DFT results

| Formula | Symmetry | Case | Theory | Remark | Result | expt. |
|---|---|---|---|---|---|---|
| CsGeB3O7 | Pna21 | on the r2SCAN structure | LC-ωPBE | - | calculated min. direct gap 12.48 eV | band gap = 5.76 eV |
| MoF5 | C2/m | - | r2SCAN+D3 | D3 may have made this false | unit cell dimension a 9.437 Å; length of lattice vector b 14.142 Å; cell parameter along the c axis 4.996 Å; interaxial angle β 97.96 ° | a = 9.472, b = 14.12, c = 5.086 Å (single crystal, 100 K, single-crystal XRD, on the paper's own axes) |